crystal  symmetry  system  functional  remark  result  expt.
LiBaNiF<sub>6</sub>  P-31c, trigonal  -  r²SCAN  -  net spin moment 0.1 μB per atom  -
TlMnF3  Pm-3m  +2.25% uniaxial strain along [001]  r²SCAN  -  volume per atom 15 A^3/atom  -
Pb<sub>2</sub>SnO<sub>3</sub>  P2<sub>1</sub>/m, monoclinic  -  rev-vdW-DF2  -  hole effective mass (harmonic mean over directions) 1.243 m_e  -
Au<sub>2</sub>CuSn  C2/m, monoclinic  at 0.5 gigapascals  PBE  -  volume per atom 19 A^3/atom  -
ordered Sn<sub>0.25</sub>Ge<sub>0.25</sub>Si<sub>0.5</sub>O<sub>2</sub>  C2/m, monoclinic  -  SevenNet-0 (machine-learned potential)  -  E<sub>form</sub> -2.1 eV/atom  -
NbFeP  F-43m, cubic  -  PBEsol  doubtful  ε<sub>∞</sub> (isotropic average) 22.00; zero-frequency electronic refractive index (directional average) 4.690  -
rocksalt zirconium carbide  -  -  LDA  -  mass density 6.903 g/cm3; mean distance to the closest neighbouring atom 2.316 angstrom; a 4.631 angstrom; average distance from the Zr site to its 6 nearest neighbors 2.316 angstrom  density 6.56 g/cm³ (fcc), a = 4.696 Å (polycrystal, 97.3% dense, XRD with Si internal standard)
HfSi3CGe3  Pmm2  -1% biaxial strain in the (100) plane  PBEsol  -  ΔE vs. the undeformed cell 2.058 meV per atom; ⟨σ<sub>∥</sub>⟩ (tension positive) -1.703 GPa  -
ordered Ni<sub>2</sub>Ge<sub>0.5</sub>Si<sub>0.5</sub>  C2/m, monoclinic  -  PBE  -  E<sub>form</sub> -0.4 eV/atom  -
PbZnSe<sub>2</sub>  P-6m2, hexagonal  -  LDA  -  volume per atom 29 A^3/atom  -
Cu2Pt3  P-3m1  -  SevenNet-0 (machine-learned potential)  -  E<sub>form</sub> 0.1 eV/atom  -
Ga<sub>2</sub>AlAs<sub>3</sub>  Imm2, orthorhombic  under biaxial strain of +1% in the (001) plane  SevenNet-l3i5 (machine-learned potential)  -  lowest zone-center optical phonon frequency (negative if imaginary) 83.24 cm^-1  -